Computed values

Within r2SCAN, titanium vanadium germanide (TiVGe2) [R-3m, No. 166] is found to have a D_calc of 6.177 g/cm3, a mean nearest-neighbour distance of 2.523 Å, a lattice parameter a of 3.577 Å, a c-axis lattice parameter of 17.76 Å and an average of the 6 shortest interatomic distances from the Ge site of 2.541 Å. Within r2SCAN, sodium lithium tantalum selenide (NaLiTa2Se6) [Cmmm, No. 65] is found to have a D_calc of 6.151 g/cm3, a mean nearest-neighbour distance of 2.630 Å, a lattice parameter a of 9.572 Å, a b lattice parameter of 9.596 Å, a c-axis lattice parameter of 5.088 Å and an average of the 2 shortest interatomic distances from the Se site of 2.548 Å. Ga2S2Se [P-3m1] was studied in PBE+D3(BJ), where its D_calc equals 4.129 g/cm3 and its lattice parameter a equals 3.694 Å. caesium lead chloride [Pnma, No. 62] was studied in PBEsol, where its D_calc equals 4.577 g/cm3, its mean nearest-neighbour distance equals 2.940 Å, its lattice parameter a equals 9.192 Å, its b lattice parameter equals 4.402 Å, its c-axis lattice parameter equals 16.01 Å and its shortest Pb nearest-neighbor distance equals 2.703 Å. As measured, it has a density of 4.24 g/cm³ (orthorhombic, 298 K) and a = 7.9, b = 11.25, c = 7.9 Å (295 K, powder XRD, on the paper's own axes). scandium aluminum gallium nitride (Sc2AlGa2N5) [R3m, No. 160] was studied in r2SCAN, where its D_calc equals 5.415 g/cm3, its mean nearest-neighbour distance equals 2.134 Å, its lattice parameter a equals 3.063 Å, its c-axis lattice parameter equals 36.94 Å and its average of the 6 shortest interatomic distances from the Al site equals 2.098 Å. hafnium niobium carbide (Hf3NbC4) [Pm-3m, No. 221] was studied in PBEsol, where its D_calc equals 11.83 g/cm3, its mean nearest-neighbour distance equals 2.281 Å, its lattice parameter a equals 4.562 Å and its average of the 6 shortest interatomic distances from the Nb site equals 2.281 Å. Within PBEsol, intermetallic Au2AgSn2 [P3m1, No. 156] is found to have a D_calc of 11.29 g/cm3, a mean nearest-neighbour distance of 2.791 Å, a lattice parameter a of 4.514 Å, a c-axis lattice parameter of 6.164 Å and an average of the 11 shortest interatomic distances from the Au site of 3.053 Å. Within PBE, molybdenum iridium platinum silicide (Mo3IrPt2Si3) [P3m1, No. 156] is found to have a D_calc of 10.35 g/cm3, a mean nearest-neighbour distance of 2.505 Å, a lattice parameter a of 4.063 Å, a c-axis lattice parameter of 10.71 Å and an average of the 8 shortest interatomic distances from the Ir site of 2.512 Å. Within PBE, intermetallic PtTi [P4/mmm, No. 123] is found to have a D_calc of 12.67 g/cm3, a mean nearest-neighbour distance of 2.768 Å, a lattice parameter a of 3.389 Å, a c-axis lattice parameter of 2.773 Å and an average of the 10 shortest interatomic distances from the Ti site of 2.769 Å. BaCd2PAs [P4mm, No. 99] was studied in r2SCAN, where its D_calc equals 5.166 g/cm3, its mean nearest-neighbour distance equals 2.770 Å, its lattice parameter a equals 4.503 Å, its c-axis lattice parameter equals 7.420 Å and its average of the 4 shortest interatomic distances from the Cd site equals 2.758 Å. δ-TaN [Fm-3m] was studied in PBEsol, where its D_calc equals 15.43 g/cm3, its mean nearest-neighbour distance equals 2.189 Å, its lattice parameter a equals 4.379 Å and its average of the 6 shortest interatomic distances from the Ta site equals 2.189 Å. Experiment gives it a density of 15.6 g/cm³ (δ, fcc) and a = 4.33 Å (powder). Within PBE, lanthanum titanium trioxide [P3m1, No. 156] is found to have a D_calc of 5.760 g/cm3, a mean nearest-neighbour distance of 2.171 Å, a lattice parameter a of 3.661 Å, a c-axis lattice parameter of 5.832 Å and an average of the 4 shortest interatomic distances from the Ti site of 2.080 Å.